Calculated properties

Mo₃PtS₇Te (P3m1)
functional: rVV10
E_f: -0.55 eV per atom

LuPd₂Ga₂ (I4/mmm)
functional: r²SCAN
cell volume per atom: 17.7 A^3/atom

LiYCl4 (C2/m), +2% uniaxial strain along [010]
functional: vdW-DF-cx
cell volume per atom: 24.4 A^3/atom

potassium hexafluororuthenate(V) (R3̄)
functional: GGA-PBEsol
incompressibility: 2 GPa

Cu₂ZnHfS₄ (I4̄2m), +1.6% biaxial strain in the (001) plane, other dimensions held
functional: r²SCAN
energy difference ΔE with respect to the unstrained lattice: 5.429 meV atom⁻¹
mean in-plane stress (negative in compression): 2.662 GPa

Cs₂SrI₃Cl (Immm)
functional: r2SCAN+D4
ε_∞ (isotropic average): 2.761
mean long-wavelength refractive index: 1.662

Mg₂CuInSe₄ (Cm)
functional: r²SCAN
cell volume per atom: 25.5 A^3/atom

perovskite potassium magnesium trifluoride (Pm3̄m), +2.25% shear strain between [001] and [110]
functional: r²SCAN
energy difference ΔE with respect to the unstrained lattice: 1.042 meV atom⁻¹
shear component of the stress tensor: 1.165 GPa

Ga₃B₃As₄Sb₂ (P3m1)
functional: r²SCAN
calculated E_g: 0.00 eV

sodium bismuth sulfide (R3̄m)
functional: SCAN+rVV10
E_f: -0.58 eV per atom

Ba₂As (Fm3̄m)
functional: rev-vdW-DF2
electronic DOS in a window of about ±0.2 eV centered on the Fermi energy: 0.772 states/eV per atom
average band velocity magnitude at E_F: 3.555 10⁵ m/s

In2C3N6 (C2/m), -3% uniaxial strain along [100]
functional: r²SCAN
cell volume per atom: 11.5 A^3/atom

Mg₂Ag₆B (Fm3̄m)
functional: BEEF-vdW
remark: without LO-TO splitting
highest Γ-point phonon frequency: 456 cm-1

RuIr3 (P-6m2)
functional: PBEsol+DMFT
max. long-lived d moment (PM state): 0.102 μ_B
maximum short-time (τ = 0) d-shell moment: 1.584 μ_B
quasiparticle mass renormalisation: 1.051

Sn₃NO₄F₃ (R3), at 2.5 GPa
functional: r²SCAN
lowest optical phonon frequency at Γ (imaginary shown as negative): 50.89 cm-1

In₂Ge₂ScGaS₆ (C2)
functional: TM
hole effective mass (harmonic mean over directions): 0.470 m_e

Zr₃HfN₄ (Pmm2)
functional: AM05
electronic DOS in a window of about ±0.2 eV centered on the Fermi energy: 0.258 states/eV per atom

BeZnGe₂As₄ (I4̄), -0.5% uniaxial strain along [110]
functional: GGA-PBEsol
lowest optical phonon frequency at Γ (imaginary shown as negative): 80.63 cm-1

ScAsS (P4/nmm)
functional: r²SCAN
remark: doubtful
lowest optical phonon frequency at Γ (imaginary shown as negative): -242.2 cm-1

TiNb₂Si₂C₅ (R3m)
functional: r2SCAN+SOC
electronic DOS in a window of about ±0.2 eV centered on the Fermi energy: 0.369 states/eV per atom

IrAsTe (P2₁3)
functional: HSE06
calculated E_g: 1.54 eV

ScPt₂Zn (I4/mmm), -0.75% uniaxial strain along [100]
functional: HSE06
remark: without LO-TO splitting
highest Γ-point phonon frequency: 274 cm-1

cubic magnesium peroxide
functional: HSE06
calculated E_g: 6.56 eV
experimental value: MgO2 (Pa-3): optical gap = 4.41 eV (nanostructure, UV-Vis absorption)

NaFeO₆Cl (P312)
functional: HSE06
cell volume per atom: 10.9 A^3/atom